First-principles data

Hf₅Cd [P-62m, #189] / r²SCAN / mean atomic volume: 21.8 Å^3/atom
chalcopyrite MgSiN2 [I-42d], +0.8% uniaxial strain along [001] / r²SCAN / mean atomic volume: 10.6 Å^3/atom
MgCu2-type Al₂Sr / PBEsol+D3(BJ) / mean atomic volume: 21.9 Å^3/atom
defect pyrochlore W₂CsO₆, (001)-plane biaxial strain: +1% / GGA-PBEsol / mean atomic volume: 15.5 Å^3/atom
4H-SiC, 12 GPa / GGA-PBE / mean atomic volume: 10.0 Å^3/atom [measured: SiC (27-layer polytype, R3m) at ambient pressure: volume 10.34 Å³/atom (diffraction)]
Al₂Ga₂P₃As [Amm2, #38], -2.4% axial strain in the [010] direction / DFT-LDA / mean atomic volume: 20.2 Å^3/atom
ZnGeN2 [P21/c], -0.75% biaxial strain in the (001) plane / MACE-MPA-0 (machine-learned potential) / mean atomic volume: 12.3 Å^3/atom [measured: unstrained ZnGeN2 (Pna21): volume 11.40 Å³/atom (diffraction)]
TiS₂ [I-42d, #122] / GGA-PBEsol / mean atomic volume: 24.2 Å^3/atom [measured: TiS2 (C2/m): volume 39.12 Å³/atom (diffraction)]
orthorhombic perovskite HfSrO₃ [Pnma, #62], (001)-plane biaxial strain: +2.4% / PET-OMat-S (machine-learned potential) / mean atomic volume: 14.3 Å^3/atom
L12 PtFe₃, +2% axial strain in the [001] direction / MEAM (force field) / mean atomic volume: 12.6 Å^3/atom [measured: unstrained PtFe3 (Pm-3m): volume 12.97 Å³/atom (diffraction)]
2H-WSe₂, (0001)-plane biaxial strain: -2% / rVV10 / mean atomic volume: 20.7 Å^3/atom [measured: unstrained WSe2 (P63/mmc): volume 20.26 Å³/atom (diffraction)]
ZrSn3S8 [R-3m], -3% uniaxial strain along [0001] / RPBE / mean atomic volume: 25.0 Å^3/atom
Nb₂Ti₇ [P-6m2, #187] / PET-OMat-S (machine-learned potential) / mean atomic volume: 17.5 Å^3/atom
GaInHgTe₄ [I-4, #82], (001)-plane biaxial strain: +2.25% / PET-OMAD-S (machine-learned potential) / mean atomic volume: 33.8 Å^3/atom
Pd₅Co₂Fe₃ [C2/m, #12] / GGA-PBE / mean atomic volume: 13.6 Å^3/atom
SnO₂ [P3₂21, #154] / DFT-LDA / mean atomic volume: 14.7 Å^3/atom [measured: SnO2 (P42/mnm): volume 11.91 Å³/atom (diffraction)]
epsilon-Fe, (0001)-plane biaxial strain: +0.5% / GGA-PBEsol / mean atomic volume: 9.9 Å^3/atom [measured: unstrained Fe (Im-3m): volume 11.78 Å³/atom (298 K, diffraction)]
CoNiSi2 [P4/mmm], -1.2% biaxial strain in the (100) plane / DFT-LDA / mean atomic volume: 10.4 Å^3/atom
ordered Hf₀.₄Zr₀.₆O₂ [I4/mmm, #139], (001)-plane biaxial strain: +1.2% / GGA-PBEsol / mean atomic volume: 10.9 Å^3/atom
Ni3Sn2Bi2 [C2/m], -1% biaxial strain in the (010) plane / r²SCAN / mean atomic volume: 19.1 Å^3/atom
In₆AgNi₅ [Pmmm, #47] / CHGNet 0.3.0 (machine-learned potential) / mean atomic volume: 18.3 Å^3/atom
diamond (C), -1.5% axial strain in the [110] direction / Tersoff (force field) / mean atomic volume: 5.6 Å^3/atom [measured: unstrained C (Fd-3m): volume 5.67 Å³/atom (313 K, diffraction)]
Ga₃AsP₂ [P3m1, #156] / GGA-PBEsol / mean atomic volume: 20.9 Å^3/atom
Ba₄RbSb₃O [I4/mcm, #140], (001)-plane biaxial strain: +1% / GGA-PBE / mean atomic volume: 38.5 Å^3/atom
GaInO₃ [I4/mcm, #140], 2.5 GPa / PET-OMat-S (machine-learned potential) / mean atomic volume: 11.1 Å^3/atom [measured: GaInO3 (P63/mmc) at ambient pressure: volume 11.42 Å³/atom (diffraction)]
AlGaBaTe₄ [I222, #23] / GGA-PBE / mean atomic volume: 36.3 Å^3/atom
InAg₂Sc [Fm-3m, #225] / GGA-PBE / mean atomic volume: 19.7 Å^3/atom [measured: volume 18.97 Å³/atom (diffraction)]
RhCo [R-3m], +2.4% biaxial strain in the (11-20) plane / GGA-PBE / mean atomic volume: 13.3 Å^3/atom
NaAgCl₂ [R-3m, #166] / PET-OMat-S (machine-learned potential) / mean atomic volume: 22.6 Å^3/atom
cubic BaTiO3 [Pm-3m] / r²SCAN / mean atomic volume: 12.8 Å^3/atom [measured: volume 12.87 Å³/atom (diffraction)]
Al₂InP₃ [Cmc2₁, #36] / GGA-PBE / mean atomic volume: 22.5 Å^3/atom
Sn₂CGe [P3m1, #156] / PET-MAD-S 1.6 (machine-learned potential) / mean atomic volume: 21.9 Å^3/atom